Benchmark for Tb2GeB2O8 (Pbcn)

Volume. Calculations give 10.48 Å³/atom with r²SCAN. Measurements give 10.60 Å³/atom (293 K, diffraction).